## α-PdSn2
DFT (r2SCAN) results
theoretical energy gap: 0.00 eV
lab value: band gap 0 eV (a metal, no gap)

## BaAl2Ge2 (space group I4/mmm)
hybrid DFT (HSE06) results
theoretical energy gap: 0.00 eV

## Cs3AsCl6 (space group Fm-3m)
hybrid DFT (HSE06) results
theoretical energy gap: 4.27 eV

## monoclinic barium lanthanum niobium oxide Ba2LaNbO6 (space group No. 12)
hybrid DFT (HSE06) results
theoretical energy gap: 4.58 eV

## triclinic lutetium hafnium oxide Lu2Hf5O13 (space group No. 1)
r2SCANh results
theoretical energy gap: 5.70 eV

## trigonal magnesium zinc arsenide Mg2ZnAs2 (space group No. 156)
hybrid DFT (HSE06) results
theoretical energy gap: 1.14 eV

## AlP (space group P42/mnm)
hybrid DFT (HSE06) results
theoretical energy gap: 2.52 eV
lab value: AlP (zincblende, F-43m): band gap 2.45 eV (298 K, indirect)

## K2NaYF6 (space group P21/c)
DFT (r2SCAN) results
theoretical energy gap: 7.75 eV

## triclinic lithium aluminum sulfide Li3AlS3 (space group No. 1)
hybrid DFT (HSE06) results
theoretical energy gap: 5.02 eV

## cubic Cs-Au compound CsAu (space group No. 221)
hybrid DFT (HSE06) results
theoretical energy gap: 1.07 eV
lab value: optical gap 2.6 eV (optical absorption)

## orthorhombic K2SnSeS (space group No. 62)
hybrid DFT (HSE06) results
theoretical energy gap: 1.14 eV

## CdI2-type MgI2 (space group No. 164)
hybrid DFT (HSE06) results
theoretical energy gap: 4.46 eV

## tetragonal cesium molybdenum fluoride Cs2MoF6 (space group No. 139)
r2SCAN+U results
theoretical energy gap: 2.03 eV

## Cs2SnBr2Cl2 (space group I4/mmm)
hybrid DFT (HSE06) results
theoretical energy gap: 2.03 eV

## Na3Cu2As2 (space group Pm)
hybrid DFT (HSE06) results
theoretical energy gap: 0.00 eV

## monoclinic sodium manganese chromium oxide NaMn2CrO6 (space group No. 8)
r2SCAN+rVV10 results
theoretical energy gap: 1.68 eV